With PW91, we obtain for tetragonal rutile vanadium dioxide (non-spin-polarized) a volume of 10 Å³ per atom. In the lab, VO2 (P42/mnm) shows a volume of 9.77 Å³/atom (diffraction).
Calculations on Cu (copper) (Fm-3m) with GGA-PBE yield a volume of 12 Å³ per atom. Experimentally, Cu (Fm-3m) has a volume of 11.58 Å³/atom (diffraction).
Calculations on O10 Sb1 Ta3 (Pm) with GGA-PBE yield a volume of 14 Å³ per atom.
Calculations on alpha-PbO2-type titanium dioxide with DFT-LDA yield a volume of 10 Å³ per atom. When TiO2 (P42/mnm) is measured, the volume is 10.39 Å³/atom (300 K, diffraction).
Calculations on CdHg3Te4 (P-4m2) with GGA-PBEsol yield a volume of 34 Å³ per atom.
Calculations on CsCl-type LaAg (Pm-3m) with SCAN yield a volume of 27 Å³ per atom. In experiments on it, the volume is 26.58 Å³/atom (diffraction).
With MACE-MPA-0 (machine-learned potential), we obtain for Ba2FeWO6 double perovskite (Fm-3m) a volume of 14 Å³ per atom. When Ba2FeWO6 (Fm-3m) is measured, the volume is 13.46 Å³/atom (diffraction).
With SevenNet-0 (machine-learned potential), we obtain for LaBiAl2O6 (P-3m1) a volume of 13 Å³ per atom.
Calculations on K2TeO3 (potassium tellurite) (P-3) ((0001) in-plane biaxial strain of -3%) with GGA-PBEsol yield a volume of 19 Å³ per atom. Experiment gives unstrained K2TeO3 (P-3) a volume of 20.11 Å³/atom (diffraction).
Calculations on TiTaC2 (R-3m) with revPBE yield a volume of 11 Å³ per atom.
Calculations on ZrMoN2 (P-3m1) (-1% uniaxial strain along [0001]) with PET-OMat-S (machine-learned potential) yield a volume of 11 Å³ per atom.
With PET-MAD-S 1.6 (machine-learned potential), we obtain for Al4 Ba1 (I4/mmm) ((001) in-plane biaxial strain of +1.5%) a volume of 24 Å³ per atom.
With GGA-PBE, we obtain for hexagonal lanthanum chloride (P63/m) ((0001) in-plane biaxial strain of -2.4%) a volume of 27 Å³ per atom.
Calculations on PbSe (lead selenide) (F-43m) with r2SCAN meta-GGA yield a volume of 40 Å³ per atom. Experimentally, PbSe (Fm-3m) has a volume of 28.67 Å³/atom (298 K, diffraction).
With DFT-LDA, we obtain for Re1 S4 Zr1 (P-6m2) a volume of 19 Å³ per atom.
With PET-OMAD-S+D3(BJ) (machine-learned potential), we obtain for willemite-II silicon nitride a volume of 9 Å³ per atom. In experiments on Si3N4 (P63/m), the volume is 10.39 Å³/atom (150 K, diffraction).